Computed values

1. IrNiCu (No. 156): MACE-MPA-0 (machine-learned potential) V/N 12.7 Å3/atom
2. ordered SnS₀.₅Se₀.₅ (No. 25), +1% isotropic strain within the (001) plane: PBE a-axis length 4.235 angstrom, unit cell dimension b 6.020 angstrom, cell parameter along the c axis 4.257 angstrom, theoretical density 5.331 g/cm3, ⟨d_NN⟩ 2.863 angstrom, shortest bond length from Sn to its first coordination sphere 2.782 angstrom
3. Sr4IBr7 (Cm): PET-OMAD-S (machine-learned potential) ΔH_f -2.19 eV per atom
4. PbFCl-type SrFBr: WC (remark: doubtful) hole conductivity effective mass (directional harmonic mean) 1.099 mₑ
5. PbSi₅N₈ (No. 166): PBEsol (remark: doubtful) low-frequency dielectric constant 16.3
6. Ni₃AlC (No. 221): r2SCAN V/N 10.5 Å3/atom
7. PbHgS₂ (No. 156): PBE theoretical density 6.238 g/cm3, ⟨d_NN⟩ 2.664 angstrom, a-axis length 4.278 angstrom, cell parameter along the c axis 7.925 angstrom, mean bond length between the Pb site and its 4 nearest neighbours 2.887 angstrom
8. AlCu (No. 123): SevenNet-l3i5 (machine-learned potential) (remark: doubtful: it relaxed to a cell whose proportions differ from the given one's by over 8%) C44 25.03 GPa, ν_H 0.401, polycrystalline P-wave velocity 5.106 km s⁻¹, v_t (polycrystal) 2.079 km s⁻¹, Debye temperature Θ_D from the average sound velocity 294.8 K
9. Ba₂TiSnO₆ (No. 38), +1.6% [001] uniaxial strain: rigid-ion Morse (force field) (remark: doubtful) energy difference ΔE with respect to the unstrained lattice 2.430 meV atom⁻¹, uniaxial stress (+ tensile, − compressive) 3.611 GPa
10. C15 ZrCo₂ (No. 227): r2SCAN ΔH_f -0.16 eV per atom [observed: formation enthalpy -107 kJ/mol, or -0.371 eV/atom (298 K, direct synthesis calorimetry)]
11. VPO₃ (No. 160): AM05 (remark: not the ground state; doubtful) mean density of states in a window of roughly ±0.4 eV centred on E_F 0.669 states/eV per atom
12. InGa₃Al₂N₆ (No. 8), strained +3.38% in shear between [100] and [010]: PBE ⟨d_NN⟩ 1.939 angstrom, shortest bond length from N to its first coordination sphere 1.869 angstrom, maximum distance from N to its first-shell neighbors 2.176 angstrom